DFT results

| Compound | Symmetry | Case | Theory | Remark | Result | measured |
|---|---|---|---|---|---|---|
| D023-Ga3Zr | - | - | r²SCAN | - | near-Fermi-level density of states (DOS, window half-width ≈ 0.2 eV) 0.234 states/eV per atom | - |
| InGa2P2As | - | (100) film, about 8 Å thick (on the ordered crystal's own axes), with Sb for the outermost As | GGA-PBE | - | VBM depth below vacuum 4.96 eV | - |
| NiO | Fm-3m | (001) surface plane, d_slab = 6.3 Å | vdW-DF-cx | not the ground state | magnetic moment per atom 0.57 μB per atom | - |
| TaNb2MoAl12 | Pmmm | - | MACE-MPA-0 (machine-learned potential) | - | E_form -0.39 eV/atom | - |
| MgGaAlO4 | R3m | - | GGA-PBE | - | theoretical energy gap 2.77 eV | - |
| 4H-SiC | - | aluminum substitutional on silicon (site 2 of 2), 1 in every 16 substituted | DFT-LDA | - | theoretical largest Eg near the Fermi energy 1.985 eV; theoretical energy gap between occupied and unoccupied states 0.000 eV | undoped SiC (4H, P63mc): band gap = 3.2 eV (300 K) |
| MnLi2O2 | P-3m1 | - | MACE-MPA-0 (machine-learned potential) | - | cell volume per atom 9.7 Å³/atom | volume = 9.38 Å³/atom (diffraction) |
| MnS2 | P-1 | nanosheet, layer number N = 1 | DFT-LDA | - | directional harmonic mean hole mass ⟨1/mh*⟩⁻¹ 1.777 m_0 | - |
| 2H-WTe2 | - | - | HSE06@PBE | doubtful: the step to a band edge, which was taken from another method's bands, may not hold here | theoretical energy gap 1.20 eV | WTe2 (1T' monolayer, Pmn21): band gap = 0.06 eV (monolayer, film, ARPES) |
| AlGa2N3 | Cm | neutral copper at an interstitial site, simulation box of 36 atoms | r2SCAN+D4 | - | theoretical largest Eg near the Fermi energy 2.621 eV; theoretical energy gap between occupied and unoccupied states 0.000 eV | AlGa2N3 (alloy, P63mc): band gap = 4.09 eV (film, photoluminescence peak) |
| GeSi2 | P3m1 | aluminum substitutional on silicon (next to 4 Si), 1 in every 16 substituted | GGA-PBEsol | - | lattice parameter a 3.903 Å; c-axis length 9.585 Å; mean dopant-site bond length (CN = 4) 2.431 Å; atomic volume change ΔΩ/Ω0 1.128 % | - |
| ordered Ge0.5Si0.5O2 | Pmn21 | - | GGA-PBEsol | - | cell volume per atom 8.6 Å³/atom | - |
| ordered In0.5Ga0.5As0.5Sb0.5 | R3m | germanium substitutional on antimony, 1 in every 7 substituted | PET-OMat-S (machine-learned potential) | - | substitutional energy 0.38 eV | - |
| ordered Sc0.4In0.4Ga0.2N | R3m | neutral antisite gallium on the indium sublattice (site 2 of 2), 30-atom cell, chemical potentials of the pure elements | optB88-vdW | doubtful: it includes the strain energy of another functional's geometry | formation energy -0.70 eV | - |
| ordered HfSnS1.5Te2.5 | Pm | - | PBE+D3(BJ) | - | E_form -0.64 eV/atom | - |
| CaSiO3 | R-3c | - | GGA-PBE | - | highest zone-center phonon frequency of the computed cell 1053 1/cm | - |
| AlSb | I-4m2 | (100) surface plane, d_slab = 5.4 Å | GGA-PBEsol | - | ⟨dNN⟩ 2.878 Å; vertical distance between the film's topmost and bottommost nuclei 3.421 Å; minimum atomic pair distance r_min 2.878 Å | - |
| InSb3Te6 | Cm | neutral tellurium vacancy defect (site 5 of 6), 30-atom cell, chemical potentials of the pure elements | SevenNet-0 (machine-learned potential) | doubtful: it includes the strain energy of another functional's geometry | formation energy 0.93 eV | - |
| ZnSr2TeO6 | Fm-3m | - | revPBE | - | electron effective mass 0.25 m_0 | - |
| α-GeTe | R3m | - | HSE06@PBE | - | theoretical Eg^dir 1.057 eV | - |
| 1T-PtTe2 | - | arsenic substitutional on tellurium, 1 in every 18 substituted | PBE+D3(BJ) | - | near-Fermi-level density of states (DOS, window half-width ≈ 0.4 eV) 0.340 states/eV per atom | - |
| CaF2-type CoSi2 | - | neutral interstitial silicon, 24-atom supercell, Co-rich conditions | GGA-PBEsol | - | formation energy 2.93 eV | - |
| hexagonal Li3P | P63/mmc | germanium substitutional on phosphorus, biaxial ε∥ = +2% on (0001), 5.56% Ge | GGA-PBEsol | doubtful: the moment doesn't fit the electron count, so bands are partly filled on this k-mesh | theoretical largest Eg near the Fermi energy 0.441 eV; theoretical energy gap between occupied and unoccupied states 0.000 eV | - |
| ordered BiSbSe1.5TeS0.5 | Pm | - | r2SCAN+D3(BJ) | doubtful: the gap is so narrow that the bands may be inverted | directional harmonic mean hole mass ⟨1/mh*⟩⁻¹ 0.203 m_0 | - |